ordered LuIn0.5Ga0.5CO in P3m1, no. 156 by SevenNet-0+D3(BJ) (machine-learned potential) => formation energy -1.3 eV atom⁻¹
Ti-Fe-Pb compound TiFePb in Cmcm, no. 63 by PET-OMat-S (machine-learned potential) => formation energy 0.2 eV atom⁻¹
Ru7Al3 in C2/m by DFT-HSE06 => formation energy -0.3 eV atom⁻¹
calcium tin sulfide CaSnS2 in P4/nmm, no. 129, P21/m starting geometry by DFT-r2SCAN => formation energy -1.4 eV atom⁻¹
TiRuRhB in F-43m by RPA@r2SCAN => formation energy -0.3 eV atom⁻¹
Ti-Nb-Co-Al compound TiNbCo5Al in Pmm2, no. 25 by DFT-r2SCAN => formation energy -0.2 eV atom⁻¹
copper zinc hafnium sulfide Cu2ZnHfS4 in P-42m, no. 111 by DFT-r2SCAN => formation energy -1.0 eV atom⁻¹
wurtzite ZnS by TM => formation energy -0.8 eV atom⁻¹ [measured: ZnS (sphalerite, F-43m): formation enthalpy = -204.1 kJ/mol (298.15 K)]
C5H8NO3PS in P2_1/c, no. 14 by DFT (LDA) (remark: doubtful: it includes the strain energy of another functional's geometry) => formation energy -0.7 eV atom⁻¹
tantalum tungsten nitride TaWN2 in P-3m1, no. 164 by revTPSS => formation energy -0.6 eV atom⁻¹
magnesium scandium nitride MgSc3N in Cmmm, no. 65 by MACE-MPA-0 (machine-learned potential) => formation energy -0.8 eV atom⁻¹
SrTl2Se2O8 in R-3m, no. 166 by vdW-DF-cx (remark: doubtful: it includes the strain energy of another functional's geometry) => formation energy -1.1 eV atom⁻¹
Heusler MnCo2Sn by MACE-MPA-0 (machine-learned potential) => formation energy -0.1 eV atom⁻¹ [measured: formation enthalpy = -62.5 kJ/mol (give or take 0.029, at 298 K, by direct synthesis calorimetry)]
LuInC3N6 in R3 by WC (remark: doubtful: it includes the strain energy of another functional's geometry) => formation energy -0.3 eV atom⁻¹
BaPbGe2O6 in Fm-3m, no. 225 by DFT-r2SCAN => formation energy -1.9 eV atom⁻¹
Mn-Ni compound Mn5Ni in P-62m, no. 189 by DFT-PBEsol => formation energy 0.0 eV atom⁻¹